DFT results

InB3N4 (space group Cm), +0.5% (001) biaxial strain
functional: HSE06
theoretical E_g^dir: 1.956 eV

Ru2Ge3 (space group P-4c2), at 12 GPa
functional: HSE06
theoretical E_g^dir: 0.715 eV
measured: Ru2Ge3 (tetragonal (high-temperature), P-4c2) at ambient pressure: band gap 0.34 eV (high-temperature phase, from resistivity, resistivity vs temperature)

Ga2AlNP2 (space group Imm2), under 8 GPa
functional: WC
theoretical E_g^dir: 0.462 eV

h-boron nitride
functional: HSE06
theoretical E_g^dir: 6.016 eV
measured: BN (hexagonal (layered), P63/mmc): smallest direct gap 6.42 eV (film, 300 K, photocurrent excitation spectroscopy)

Cd5STe4 (space group R3m), under uniaxial strain of +0.8% in the [1-100] direction
functional: rVV10
remark: doubtful: the gap is so narrow that the bands may be crossed or inverted
theoretical E_g^dir: 0.078 eV

trirutile zinc tantalate, under uniaxial strain of -3% in the [001] direction
functional: DD-r²SCANH
theoretical E_g^dir: 5.065 eV
measured: unstrained ZnTa2O6 (Pbcn): band gap 4.36 eV

AlB7N8 (space group P3m1), ε_biax = +1% in the (0001) plane, all other strains zero
functional: RS-DDH
theoretical E_g^dir: 6.698 eV

BaCuO4 (space group P-1)
functional: HSE06
theoretical E_g^dir: 2.377 eV

Cs3RbS2 (space group P-4m2), under 0.5 GPa
functional: HSE06
theoretical E_g^dir: 2.913 eV

MgTiIrGa (space group F-43m), +2% uniaxial strain along [111], other dimensions held
functional: DD-r²SCANH
theoretical E_g^dir: 1.535 eV

Na2InAlSe4 (space group I-4), keeping the Ag2InAlSe4 lattice
functional: DD-RSH-CAM
theoretical E_g^dir: 4.094 eV

Ag3As11 (space group Cm), -2% (001) biaxial strain
functional: HSE06
theoretical E_g^dir: 1.058 eV
E(ε) − E(0): 4.516 meV atom⁻¹

SrZrRhAl (space group F-43m)
functional: vdW-DF-cx
theoretical E_g^dir: 0.816 eV

NaLiTiF6 (space group P312)
functional: HSE06
theoretical E_g^dir: 7.071 eV

KAuF6 (potassium hexafluoroaurate) (space group R-3), keeping the RbAuF6 lattice
functional: RS-DDH
theoretical E_g^dir: 6.838 eV

Sc4InYN6 (space group C2/m)
functional: DSH
theoretical E_g^dir: 2.852 eV